Simulation summary

We ran MACE-MPA-0 (machine-learned potential) on half-Heusler YPdBi and found that its mean atomic volume is 25.4 Å³ per atom. When ordered Hf$_{0.5}$Zr$_{0.5}$S$_2$ [Pmmn, orthorhombic] is calculated with PBEsol, the mean atomic volume is 19.8 Å³ per atom. We ran CHGNet 0.3.0 (machine-learned potential) on Fe2S3 [R-3c] (+1.6% biaxial strain in the (0001) plane) and found that its mean atomic volume is 13.9 Å³ per atom. When corundum-type Ga$_2$O$_3$ (at 1.5 GPa) is calculated with GFN1-xTB (tight binding), the mean atomic volume is 10.3 Å³ per atom. Measurements on Ga2O3 (C2/m) at ambient pressure find a volume of 10.44 Å³/atom (273 K, diffraction). When Yb$_2$SO [P4/mmm, tetragonal] is calculated with r2SCAN, the mean atomic volume is 17.7 Å³ per atom. We ran PET-OMat-S+D3(BJ) (machine-learned potential) on indium yttrium aluminum nitride (InYAlN$_3$) [P2$_1$, monoclinic] and found that its mean atomic volume is 14.2 Å³ per atom. We ran PBEsol+D3(BJ) on GaAl$_2$P$_2$Sb [P3m1, trigonal] and found that its mean atomic volume is 22.6 Å³ per atom. When GeI$_2$ [P4$_2$/mnm, tetragonal] is calculated with PBE, the mean atomic volume is 38.3 Å³ per atom. Measurements on GeI2 (P-6m2) find a volume of 32.94 Å³/atom (diffraction). We ran LDA on As$_4$NI [P3m1, trigonal] and found that its mean atomic volume is 19.8 Å³ per atom. When Mg5S4Se [Cm] is calculated with MACE-MPA-0 (machine-learned potential), the mean atomic volume is 24.0 Å³ per atom. When Cd2ZnS3 [P3m1] is calculated with Stillinger-Weber (force field), the mean atomic volume is 23.0 Å³ per atom. When ScGa3Al2P6 [P3m1] is calculated with PET-MAD-S 1.6+D3(BJ) (machine-learned potential), the mean atomic volume is 21.0 Å³ per atom. We ran PBE on sodium chromium oxide (NaCrO$_2$) [C2/m, monoclinic] (at 4.5 GPa) and found that its mean atomic volume is 10.1 Å³ per atom. When Ruddlesden-Popper Ba$_2$PbO$_4$ [I4/mmm, tetragonal] (at 20 GPa) is calculated with PBE, the mean atomic volume is 15.8 Å³ per atom. As measured, Ba2PbO4 (I4/mmm) at ambient pressure has a volume of 17.44 Å³/atom (diffraction). We ran r2SCAN+D3(BJ) on 1T-SnSe$_2$ (at 3 GPa) and found that its mean atomic volume is 24.3 Å³ per atom. Measurements on SnSe2 (P-3m1) at ambient pressure find a volume of 25.73 Å³/atom (diffraction). We ran PBEsol on ordered SnSe$_{0.5}$Te$_{0.5}$ [R$\bar{3}$m, rhombohedral] and found that its mean atomic volume is 29.3 Å³ per atom. When B2 YZn [Pm$\bar{3}$m, cubic] is calculated with SevenNet-l3i5 (machine-learned potential), the mean atomic volume is 23.0 Å³ per atom. When it is measured, the volume is 22.56 Å³/atom (diffraction). When SnSb$_2$Se$_2$Te$_2$ [R$\bar{3}$m, rhombohedral] (+1.6% biaxial strain in the (0001) plane) is calculated with r2SCAN, the mean atomic volume is 29.0 Å³ per atom. We ran PBE on yttrium scandium aluminum nitride (YSc$_2$Al$_2$N$_5$) [R3m, rhombohedral] (at 1.5 GPa) and found that its mean atomic volume is 10.8 Å³ per atom. We ran GFN1-xTB (tight binding) on GaB5As6 [Pmm2] and found that its mean atomic volume is 14.6 Å³ per atom. When calcium lead tin oxide (Ca$_2$PbSnO$_6$) [I4/m, tetragonal] (at 6 GPa) is calculated with PBE, the mean atomic volume is 13.1 Å³ per atom. When RuAl$_2$ intermetallic [I4/mmm, tetragonal] is calculated with PBE, the mean atomic volume is 14.0 Å³ per atom. We ran PBE on Cs$_2$SnICl$_5$ [I4mm, tetragonal] (+3% biaxial strain in the (100) plane) and found that its mean atomic volume is 38.8 Å³ per atom. We ran PBE+D3(BJ) on WSeTe [P6$_3$mc, hexagonal] (+1.5% biaxial strain in the (0001) plane) and found that its mean atomic volume is 22.4 Å³ per atom.